{"formula": "LaZnGaAl₂", "sg": "Imm2", "xc": "DFT-r2SCAN", "dimensionless electron–phonon coupling λel-ph": 0.278, "electronic mean free path ℓ at 300 K [nm]": 11.05}
{"formula": "MgHgZn₂Te₄", "sg": "P4̄m2", "xc": "SevenNet-l3i5 (machine-learned potential)", "remark": "without LO-TO splitting", "highest phonon wavenumber at q = 0 (without LO–TO splitting) [1/cm]": 254}
{"formula": "RhAsSe", "sg": "P2₁3", "xc": "r2SCAN+rVV10", "remark": "doubtful: it includes the strain energy of another functional's geometry", "E_f [eV/atom]": -0.68}
{"formula": "KLa₂NbO₆", "sg": "C2/m", "case": "+3% biaxial strain in the (010) plane, other dimensions held", "xc": "DFT-PBEsol", "calculated band-gap energy [eV]": 3.74}
{"formula": "Ti₂AgAl₃", "sg": "Cmmm", "xc": "DFT-HSE06", "density of states within about 0.2 eV of the Fermi energy [states/eV per atom]": 0.282, "VRH shear modulus G [GPa]": 74.15, "Young's modulus (Voigt–Reuss–Hill average) [GPa]": 183.6, "polycrystalline Poisson's ratio ν (Hill average)": 0.238, "isotropic aggregate VP [km/s]": 6.632, "polycrystalline transverse sound velocity [km/s]": 3.890}
{"formula": "SrAgO₂", "sg": "P4/mmm", "xc": "DFT-PBEsol", "θD^el [K]": 387.7}
{"formula": "Lu₂C₃N₆", "sg": "C2/m", "xc": "DFT-PBEsol", "static relative permittivity": 11.3}
{"formula": "V₄CrMo₅", "sg": "Amm2", "xc": "DFT (LDA)", "calculated band-gap energy [eV]": 0.00}
{"formula": "fluorite-type LaH₂", "sg": "Fm3̄m", "case": "+2% biaxial strain in the (110) plane", "xc": "r2SCAN+D4", "volume [A^3/atom]": 15.4, "expt.": "unstrained LaH2 (Fm-3m): volume = 15.17 Å³/atom (diffraction)"}
{"formula": "NaGaSe₂", "sg": "I4̄2d", "xc": "DFT (LDA)", "remark": "without LO-TO splitting", "highest phonon wavenumber at q = 0 (without LO–TO splitting) [1/cm]": 265}
{"formula": "MnFeCo₆B₄", "sg": "Amm2", "xc": "DFT-HSE06", "E_f [eV/atom]": -0.19}
{"formula": "Au₂N₂C₂SO", "sg": "Pm", "case": "+2% biaxial strain in the (001) plane", "xc": "HSE06+D3", "calculated band-gap energy [eV]": 3.02}